Simulation summary

In3GaN4 [R-3m] by AM05 -> calculated band gap 0.4 eV
Sn3O4 [P21/c] by r²SCAN+rVV10 -> calculated band gap 2.1 eV; vs experiment: Sn3O4 (P21/c): band gap 2.61 eV (nanostructure, diffuse reflectance)